Sb2S5 (antimony(V) sulfide) in C2/c by r2SCAN0 → V/N 25 Å3/atom
ZrAuIn in P63mc by HSE12s → V/N 21 Å3/atom
xenotime YPO4 in I41/amd by r2SCAN → V/N 12 Å3/atom [experimental value: volume = 11.90 Å³/atom (diffraction)]
SrMg in Pm-3m by MACE-MPA-0 (machine-learned potential) → V/N 37 Å3/atom
In2Te3 (diindium tritelluride) in I41md by B3PW91 → V/N 43 Å3/atom [experimental value: In2Te3 (F-43m): volume = 35.18 Å³/atom (diffraction)]
Sr3Ca3CoCu2Al3 in Cm, at 2 GPa by r2SCAN → V/N 29 Å3/atom
Tl2SnZn2Te4 in C2/m by r2SCAN → V/N 32 Å3/atom
GaAl5As6 in C222 by PBEsol → V/N 23 Å3/atom